formula; symmetry; system; observed; method; remark; calculated band gap [eV]
Sr2ZnMoO6; #225; +2% axial strain in the [001] direction; unstrained Sr2ZnMoO6 (I4/m): band gap 2.7 eV (powder, diffuse reflectance); HSE03; -; 3.1
zinc-blende aluminum arsenide; -; +4.5% axial strain in the [001] direction; unstrained AlAs (F-43m): band gap 2.16 eV (approximate); GW (G₀W₀@PBE); -; 1.9
Sr2MnO4; #139; applied [100]–[001] shear of +3.38%; -; PBE; -; 0.8
HfZrNb2O8; #25; at a pressure of 7.5 GPa; -; PBEsol; -; 0.0
LiZrNbAg; Pmm2; -; -; WC; -; 0.0
LiCl; P63mc; -; LiCl (phase not stated): band gap 9.4 eV (minimum gap); PBE0; -; 8.0
Pb2HgB2O6; #166; -; -; PBEsol; -; 1.6
In5AlN6; #156; -; -; revPBE; -; 0.2
GeSnO2; #99; -; -; HSE06@PBE; -; 1.4
AgO4I; #121; (001) plane strained biaxially by -1%; unstrained AgO4I (I41/a): optical gap 1.69 eV (powder, direct, UV-vis diffuse reflectance); vdW-DF; doubtful: the gap is so narrow that the bands may be crossed or inverted; 0.1
Na2S; P63/mmc; at 4 GPa; -; LDA; -; 2.0
Gd2AuSn4; #115; -; -; PBEsol; -; 0.0
cubic hafnium(IV) nitride; #220; -; band gap 2.05 eV (soft X-ray absorption and emission spectroscopy); PW91; -; 1.0
YAl3Ga2N6; #156; -; -; PBEsol; -; 0.6
K2InBiI6; #225; at a pressure of 4.5 GPa; -; AM05; -; 0.0
YScIn2N4; #8; applied [001]–[010] shear of +1.5%; -; HSE06; -; 2.1
SnGe3O8; Cmmm; -; -; HSE06@PBE; -; 3.0
Al8As7Sb; #6; -1.2% axial strain in the [010] direction; -; HSEsol; -; 1.8
CoVS2Br2; -; 2D sheet; -; HSEsol; -; 0.0
zinc-blende GaP; F-43m; on the lattice of AlP; GaP (F-43m): band gap 2.3 eV (p-type); GW (G₀W₀@LDA); -; 2.3
AlGaV2Se8; C2; +0.75% biaxial strain in the (001) plane; -; PBEsol; doubtful: the gap is so narrow that the bands may be crossed or inverted; 0.1
InGaZnO4; R3m; -4.5% uniaxial strain along [0001], other dimensions held; unstrained InGaZnO4 (R-3m): band gap 3.5 eV (single crystal); PBEsol; -; 1.4
CuAgAl2Se4; #82; (001) biaxial strain, ε∥ = +2%, ε⊥ = 0; -; PBE0; -; 2.7
Ge5Si9; #5; (001) plane strained biaxially by -0.8%; -; GFN1-xTB (tight binding); -; 0.3